Calculations on a neutral vacant Si site (site 1 of 2) in TiSi3O8 (C2, #5) (cell size N_atoms = 24) with PBEsol yield a net spin moment of the cell of 2 μB and a largest spin moment on one atom of 0.668 μB.

With r²SCAN, we obtain for In6Al2Sb5PAs2 (Imm2, #44) an energy of formation of -0.3 eV/atom.

With MS-B86bl, we obtain for Zr3NiAuCuAl3 (P3) a density of states within about 0.4 eV of the Fermi level of 0.503 states/eV per atom.

With PBEsol, we obtain for AgSn2As3 (Cc) a lattice constant a of 7.349 Å, a lattice constant b of 12.80 Å, a lattice constant c of 7.386 Å, a density of 5.773 g/cm³, a mean distance to the nearest neighbour of 2.555 Å and a β of the conventional cell of 109.3 °.

Calculations on a (11-20) surface slab of CoNiCu3 (approximately 7 Å thick, with Ru on the outermost Co sites) with BLYP yield a work function of 3.9 eV.

With SCAN, we obtain for MnRuBi2P2 (Pm, #6) a computed band gap of 0.0 eV.

With HSE12, we obtain for Sr4SnP (P4/mmm, #123) a computed band gap of 0.0 eV.

Calculations on a (0001)-oriented Ga3Bi surface (P63/mmc, #194) (4.6 Å thick layer) with PBEsol (remark: doubtful) yield a density of states within about 0.2 eV of the Fermi level of 0.455 states/eV per atom.

With PET-MAD-S 1.6 (machine-learned potential), we obtain for Ta3Ru4Ga (C2/m, #12) (remark: doubtful) a volume of 15 Å³/atom.

With HSE06, we obtain for Sr2YRh4Sb3 (P-4m2, #115) (remark: doubtful: the average over energy may be far from the value at the Fermi level itself, and can even change the other way) a density of states within about 0.4 eV of the Fermi level of 0.475 states/eV per atom.

With HSE06, we obtain for a substitutional In impurity at the Sn site in Pb5Sn2Se7 (P-1, #2) (sublattice concentration 1/4) (remark: doubtful: it includes the strain energy of another functional's geometry) a substitution energy of -0.1 eV.

With SevenNet-l3i5 (machine-learned potential), we obtain for a neutral Co interstitial defect in B1 indium mononitride (32-atom cell, μi = μi(pure element)) a defect formation energy of 2.7 eV.

Calculations on Ta3V3RhNi (R3, #146) with AM05 (remark: doubtful: it includes the strain energy of another functional's geometry) yield an energy of formation of -0.2 eV/atom.

Calculations on a (0001)-oriented ScAl2Si2 surface (P-3m1, #164) (12.3 Å thick layer) with HSE06 yield a work function of 4.1 eV.

With r²SCAN, we obtain for a neutral In vacancy in Mg2TiRh4In (P4/mmm) (32-atom cell) a density of states within about 0.4 eV of the Fermi level of 0.382 states/eV per atom.

With PBEsol, we obtain for Ga6AlCN6 (C2, #5) (intermediate defect pair) (remark: doubtful) an interaction energy of the pair (negative for attraction) of -0.026 eV.

Calculations on a neutral Ga vacancy in RbGaBiH (P3m1) (36-atom cell, from the pure elements) with HSE06 (remark: doubtful: it includes the strain energy of another functional's geometry) yield a defect formation energy of 1.7 eV.

Calculations on ScHfCo2 (P4/mmm, #123) with PBEsol+DMFT yield a largest lasting moment of a d shell in the paramagnet of 0.378 μB, a largest instantaneous moment of a d shell of 1.459 μB and a mass enhancement of the quasiparticles of 1.682.

With optPBE-vdW, we obtain for the (110) surface of Y4RuPt3 (P4/mmm) (9.7 Å film) (remark: doubtful) a density of states within about 0.2 eV of the Fermi level of 0.603 states/eV per atom.

With r2SCAN+rVV10, we obtain for a substitutional Pd impurity at the Co site in MgCo2P2 (I4/mmm, #139) (sublattice concentration 1/10) a substitution energy of 0.7 eV.

Calculations on a substitutional Al impurity at the Si site (site 1 of 4) in Si2CGe (Pmc21, #26) (sublattice concentration 1/16) with HSE06 yield a density of states within about 0.4 eV of the Fermi level of 0.076 states/eV per atom.

With HSE12s, we obtain for a (100)-oriented K2NaNbO4 surface (I-4, #82) (14.3 Å thick layer) an electron affinity of 1.9 eV.

With HSE06, we obtain for a neutral vacant Si site (site 1 of 2) in Cu2Si (P-62m, #189) (cell size N_atoms = 27) a density of states within about 0.4 eV of the Fermi level of 0.199 states/eV per atom.

Measurements on undoped LuVO4 (I41/amd) find a band gap of 3.76 eV (optical absorption). With PBEsol, we obtain for a substitutional Bi impurity at the Lu site in scheelite-type lutetium vanadate (I41/a, #88) (sublattice concentration 1/8) a computed widest gap near the Fermi level of 2.264 eV and a computed gap between filled and empty levels of 2.264 eV.